Computed values

When AlZnAu2 [Fm-3m, No. 225] is calculated with r2SCAN, the formation enthalpy is -0.3 eV atom⁻¹.
We ran r2SCAN+rVV10 on the (001) face of CuBiS2 [Pnma, No. 62] and found that its ionisation energy is 5.5 eV.
We ran G0W0 with spin-orbit coupling on Al2ZnGeN4 [Pmn2_1, No. 31] and found that its calculated bandgap is 4.9 eV.
Experimentally, LuNiSb (F-43m) has a volume of 20.04 Å³/atom (diffraction). When half-Heusler LuNiSb [F-43m] is calculated with r2SCAN, the volume per atom is 20 Å3/atom.